Crystal; Symmetry; Case; measured; Functional; Remark; Result
Ag3SO3F3; #146; -; -; r²SCAN; -; hole mass (harmonic mean over directions) 2.455 m_e
Ga2PbPt2; #194; -; -; PBEsol; -; volume 19.1 Å³/atom
Be4CsAs3; #123; uniaxial [001] strain of -3%; -; HSE06; -; mean transverse strain 0.500 %
Cu2Ni9Fe; #123; -; -; BLYP; -; net moment 0.61 μB/atom
Ti4HfN; #15; (010) in-plane biaxial strain of +3.6%; -; mBEEF; -; calculated band gap 0.00 eV
Pb3Ba; #166; -; band gap 0 eV (a metal, no gap); PBEsol+D3; -; calculated band gap 0.00 eV
GaZnTi2; #123; biaxially strained by +3.6% in the (001) plane, cell otherwise fixed; -; AM05; doubtful; mean Fermi velocity 2.364 10⁵ m/s
InGa2Se4; P-42m; +2.4% biaxial strain in the (100) plane; -; LDA; -; "density of states within about 0.2 eV of the Fermi level 0.362 states/eV per atom; energy relative to the unstrained cell 1.743 meV/atom; mean in-plane stress, positive in tension 0.349 GPa"
Nb3VC2N2; #156; -; -; GAM; -; volume 10.6 Å³/atom
Cd5Ru6P; #71; -; -; BEEF-vdW; -; "density of states within about 0.4 eV of the Fermi level 1.038 states/eV per atom; spin polarisation near the Fermi level -4.32 %; largest spin moment on one atom 0.771 μB"
CuAgCo2; #166; AFM ↑↓↑↓; -; MS-B86bl; -; "density of states within about 0.4 eV of the Fermi level 0.761 states/eV per atom; largest spin moment on one atom 1.648 μB; energy relative to the parallel start 157.5 meV per Co atom"
CuFe2IO6; R3; on the lattice of CuNi2IO6; -; r²SCAN; -; "mean distance to the nearest neighbour 1.957 Å; mean distance from the Fe site to its 6 nearest neighbours 2.028 Å"
NaAgBaSe2; #67; -; -; HSE06; -; volume 27.2 Å³/atom
LiKTeBr4Cl2; #5; -; -; DD-r²SCANH; -; calculated band gap 4.19 eV
PbGe3C; Imm2; -; -; PBEsol; -; energy of formation 0.41 eV/atom
InCuAu2; #123; -; -; PBEsol; -; energy of formation -0.08 eV/atom
GdTiO3; P63/mmc; -; -; SevenNet-0 (machine-learned potential); -; energy of formation -3.18 eV/atom
Ti6CO2; #162; -; -; HSE06; -; volume 12.2 Å³/atom
Tl2ScYSe4; #2; P-1 ordered phase; -; SOGGA11; doubtful: it includes the strain energy of another functional's geometry; energy relative to the P2/m order -2.171 meV/atom
NiCo2Mo3Si3; #156; uniaxial [1-100] strain of -1%; -; HISS; -; "density of states within about 0.2 eV of the Fermi level 0.437 states/eV per atom; energy relative to the unstrained cell 0.769 meV/atom; uniaxial stress, positive in tension -1.749 GPa"
Ga4CoRuSc3; #174; -; -; SevenNet-l3i5 (machine-learned potential); -; bulk modulus 114 GPa
Ni3Fe8Co; #10; lattice parameters set to CoFe8Pt3 values; -; PBEsol; -; net moment 2.08 μB/atom
rock-salt CaO; Fm-3m; +1.2% uniaxial strain along [110]; unstrained CaO (rocksalt, Fm-3m): band gap 6.9 eV; HSE06; -; calculated band gap 5.27 eV
LiNaGeTeO6; #146; biaxially strained by +2% in the (0001) plane, cell otherwise fixed; -; r²SCAN-L; -; calculated band gap 3.22 eV
GaNiPtCo; #129; -; -; HSE06; doubtful: it relaxed to a cell whose proportions differ from the given one's by over 8%; volume 13.1 Å³/atom
CoPdS3; R3c; -; -; TM; -; density of states within about 0.2 eV of the Fermi level 0.630 states/eV per atom
Pt4FePd3; #123; -; -; HSE06; -; energy of formation -0.21 eV/atom
CdSnSSe; #6; -; -; LDA; -; density of states within about 0.2 eV of the Fermi level 0.098 states/eV per atom
NiMoNb2; #225; -; -; PBEsol; -; volume 15.3 Å³/atom
Th2NAsO; #10; -; -; HSE06; -; volume 19.7 Å³/atom
ZrSn4STe9; #8; -; -; r²SCAN+rVV10; -; density of states within about 0.4 eV of the Fermi level 0.420 states/eV per atom
LaCu2Ga2; P4/nmm; -; -; PET-OMat-S (machine-learned potential); -; "elastic constant C44 18.56 GPa; Poisson's ratio (Hill average) 0.375; longitudinal speed of sound in a polycrystal 3.944 km/s; transverse speed of sound in a polycrystal 1.764 km/s; elastic Debye temperature 223.5 K"